According to PBEsol, trigonal In5GaP6 (space group P3m1) has a volume of 24.5 Å³/atom. According to PBE, orthorhombic sodium peroxide (space group Immm) ((010) in-plane biaxial strain of -1.2%) has a volume of 13.4 Å³/atom. Measurements on unstrained NaO (P-62m) find a volume of 12.40 Å³/atom (diffraction). At the PBE level, tetragonal hafnium titanate (space group I-4m2) shows a volume of 12.9 Å³/atom. At the PBEsol level, tetragonal InAlN2 (space group P4/mmm) shows a volume of 10.7 Å³/atom. At the Tersoff (force field) level, 4H diamond (carbon) (under uniaxial strain of -0.8% in the [0001] direction) shows a volume of 5.6 Å³/atom. Measurements on unstrained C (Fd-3m) find a volume of 5.67 Å³/atom (303 K, diffraction). According to PBEsol, InAl2N3 (space group Cmc21) (+0.75% uniaxial strain along [001]) has a volume of 12.0 Å³/atom. At the PBEsol level, cubic antimony (space group Pm-3m) shows a volume of 29.3 Å³/atom. In the lab, it shows a volume of 31.55 Å³/atom (diffraction). At the PBEsol level, hexagonal CeCo3Ag2 (space group P6/mmm) (remark: doubtful) shows a volume of 15.9 Å³/atom.